First-principles data

[optB88-vdW] RbLi2AsBr6 in R-3: formation energy per atom = -1.62 eV per atom
[r2SCAN] Hg2Zn2Se3Te in No. 5: formation energy per atom = -0.49 eV per atom
[MACE-MPA-0 (machine-learned potential)] VCrIr3Fe3 in No. 187: formation energy per atom = -0.17 eV per atom
[r2SCAN] KLiI2 in Cmcm: formation energy per atom = -1.65 eV per atom
[r2SCAN] LiBrF2 in No. 194: formation energy per atom = -1.78 eV per atom
[r2SCAN] ordered Ga0.25Al0.75N in No. 31: formation energy per atom = -1.39 eV per atom
[RPA@r²SCAN] WPt3S8 in No. 164: formation energy per atom = -0.47 eV per atom
[OFR2] Mg2Sc3AlO8 in No. 166: formation energy per atom = -3.26 eV per atom
[AM05] iridium diboride in No. 59: formation energy per atom = -0.13 eV per atom
[HSE06] Ag2ScGaSSe3 in No. 1: formation energy per atom = -0.89 eV per atom
[HSE06] TiNi5Al4 in No. 123: formation energy per atom = -0.64 eV per atom
[AM05] MnP-type platinum monogermanide in No. 62 (remark: doubtful: it includes the strain energy of another functional's geometry): formation energy per atom = -0.51 eV per atom [lab value: formation enthalpy = -90.79 kJ/mol (direct synthesis calorimetry)]
[PBEsol+D3(BJ)] BaIn2O4 in P6322: formation energy per atom = -1.84 eV per atom
[HSE06] Pd9In2Sn in P-3m1: formation energy per atom = -0.64 eV per atom
[RPA@r²SCAN] CsRbV2N4 in F-43m: formation energy per atom = -0.70 eV per atom
[LAK] Hf3Zn in No. 123: formation energy per atom = -0.10 eV per atom
[r2SCAN] HfNbW2C4 in No. 25: formation energy per atom = -0.37 eV per atom
[optB88-vdW] Hf4RuCo in No. 97: formation energy per atom = -0.38 eV per atom
[PBEsol] ZnLa2N2 in I4/mmm: formation energy per atom = -1.04 eV per atom
[mBEEF] Hf2MnN in Cmcm (remark: doubtful: it includes the strain energy of another functional's geometry): formation energy per atom = -0.93 eV per atom
[PBEsol] CaNiAg in No. 74: formation energy per atom = -0.16 eV per atom
[PBEsol] Sr2HfTe4 in No. 55: formation energy per atom = -1.26 eV per atom
[LDA] Nb2Se5 in No. 12 (remark: doubtful: it includes the strain energy of another functional's geometry): formation energy per atom = -0.32 eV per atom
[RPA@r²SCAN] NbNi2Si2 in No. 139: formation energy per atom = -0.50 eV per atom